Calculated properties

crystal  space group  case  experiment  theory  mean atomic volume [Å3/atom]
MoPt2  Immm, #71  under 12 GPa  MoPt2 (Immm) at ambient pressure: volume 15.06 Å³/atom (diffraction)  rev-vdW-DF2  14.7
Nb3TeI7  P3m1  +1.6% uniaxial strain along [11-20]  -  rev-vdW-DF2  32.0
Mg2InVO6  R3, #146  -  -  SevenNet-l3i5 (machine-learned potential)  11.1
Zr2Si  I4/mmm, #139  -  Zr2Si (I4/mcm): volume 19.29 Å³/atom (diffraction)  r²SCAN  19.5
TaPd7  Fm-3m, #225  -  -  MS-B86bl  14.9
GaAlN2  Cm, #8  ε_biax = +1.5% in the (100) plane  -  MACE-MPA-0 (machine-learned potential)  11.5
Zr4TiVN6  Amm2, #38  -  -  r²SCAN  11.1
Mg2Ge3  C2/m, #12  -  -  HSE06  19.4